* tungsten disulphide (WS₂) (P6₃/mmc, No. 194), two-dimensional (2D) nanosheet, 2 monolayers: LDA electron affinity 4.16 eV; vs observed: WS2 (R3m): electron affinity 3.62 eV (film, 1 layer, inverse photoemission with UPS)
* silver hydrogen fluoride (AgHF₂) (R3̄m, No. 166), (112̄0) face, 9.3 Å slab: r2SCAN electron affinity 3.76 eV
* wurtzite cadmium telluride (P6₃mc, No. 186), (112̄0) face, 6.9 Å slab: LDA electron affinity 4.01 eV; vs observed: CdTe (F-43m): electron affinity 4.28 eV
* Ga5P2As3 (Imm2), (100) surface, 7.9 Å film: r2SCAN electron affinity 3.97 eV
* alpha-cristobalite germania, (001) face, 9.1 Å slab: SCAN electron affinity 6.24 eV
* matlockite-type lanthanum oxychloride, (101) face, 14.2 Å slab: BLYP electron affinity 1.90 eV
* Sc₂GaN₃ (P3̄m1, No. 164), (101̄0) face, 8.2 Å slab: LDA electron affinity 3.84 eV
* cobalt antimony sulfide (CoSbS) (P2₁3, No. 198), (001) face, 5.8 Å slab: PBE electron affinity 4.38 eV